Calculations on Ba₂HgZnO₄ (P2) with MACE-MPA-0 (machine-learned potential) yield a shear modulus (Hill average) of 18.01 GPa, a Young's modulus (Hill average) of 49.39 GPa, a Poisson's ratio (Hill average) of 0.371, a longitudinal speed of sound in a polycrystal of 3.676 km/s, a transverse speed of sound in a polycrystal of 1.664 km/s and an elastic Debye temperature of 208.3 K.

With DFT (LDA), we obtain for a sheet of ZrSnS4 (-1% uniaxial strain in its plane, at right angles to a shortest lattice vector) a calculated band gap of 0.19 eV.

With DFT (PBE), we obtain for Pb₃Cd₂S₃Se₂ (R3m) a formation energy of -0.52 eV/atom.

Calculations on FeB-type HfSi (Pnma) with SevenNet-l3i5 (machine-learned potential) yield a volume of 17.2 Å³/atom. When it is measured, the volume is 16.97 Å³/atom (diffraction).

With PBE+D3(BJ), we obtain for CaZnO₂ (I4₁/amd) a volume of 11.9 Å³/atom.

With DFT (PBE), we obtain for Ge₄S₂SeTe (Pm) a hole mass (harmonic mean over directions) of 0.686 m_e.

With PBE0, we obtain for Pb₃HfSn₂O₉ (Cmmm) a calculated band gap of 4.51 eV.

With DFT (r2SCAN), we obtain for In₃Al₂BN₆ (P3m1) a volume of 12.3 Å³/atom.